Computed values

Task: estimate the PBEsol result for PdBaSiGe2 (I4mm, no. 107).
Answer: density of states within about 0.2 eV of the Fermi level 0.379 states/eV per atom

In experiments on Sn4Au (Aea2), the volume is 24.84 Å³/atom (diffraction).
Q: What does SevenNet-l3i5 (machine-learned potential) give for η-Sn4Au (Ccce, no. 68)?
A: The volume is 26.3 Å³/atom.

When Mn2Ga5 (P4/mbm) is measured, a = 8.8, c = 2.69 Å (κ, Hg5Mn2 type).
Task: estimate the PBEsol result for intermetallic Mn2Ga5 (P4/mbm, no. 127).
Answer: lattice constant a 8.696 Å, lattice constant c 2.656 Å, density 7.582 g/cm³, mean distance to the nearest neighbour 2.591 Å, shortest distance from Ga to its first shell of neighbours 2.560 Å and longest distance from Ga to its first shell of neighbours 2.831 Å

Q: What does mBEEF give for Pt3Te2 (R32) (+0.75% biaxial strain in the (11-20) plane)?
A: The computed band gap is 0.00 eV.

Q: What does evGW0@r2SCAN give for NaC (Immm)?
A: The computed smallest direct gap is 6.420 eV.

Q: What does HSE06 give for Hf4Fe3Pt (P4/mmm)?
A: The computed band gap is 0.00 eV.

Q: What does PBEsol give for Zn3Mg2SSe4 (R3m, no. 160)?
A: The formation energy is -0.91 eV/atom.

Q: What does r2SCAN give for stannite SnCdCu2Te4 (biaxially strained by -1.2% in the (110) plane)?
A: The energy relative to the unstrained cell is 2.575 meV/atom and the mean in-plane stress, positive in tension is -1.102 GPa.